First-principles data

Al$_2$Sn$_2$TeSe (space group P2/m) by HSE06 => calculated band gap 0.0 eV
MgBeZn$_4$S$_6$ (space group Cm), under uniaxial strain of -1% in the [100] direction by HSE06 => calculated band gap 3.8 eV
MgLaNi$_4$ (space group F$\bar{4}$3m), +1.5% isotropic strain within the (001) plane by PBEsol => calculated band gap 0.0 eV [experiment: unstrained MgLaNi4 (F-43m): band gap 0 eV (a metal, no gap)]
EuAg$_2$Si$_2$ (space group I4/mmm), +0.8% isotropic strain within the (110) plane by PBEsol => calculated band gap 0.0 eV
ZnN$_6$ (space group C2), +2.4% isotropic strain within the (010) plane by HSE06 => calculated band gap 5.0 eV
Cd$_3$Be$_2$S$_3$Te$_2$ (space group I$\bar{4}$m2) by HSE06 => calculated band gap 1.5 eV
Mn$_2$CoIn (space group F$\bar{4}$3m), (001)-plane biaxial strain: +2.4%, cell clamped out of plane by PBEsol (remark: doubtful) => calculated band gap 0.0 eV
Co$_3$Al$_4$ (space group I4/mmm) by HSE06 => calculated band gap 0.0 eV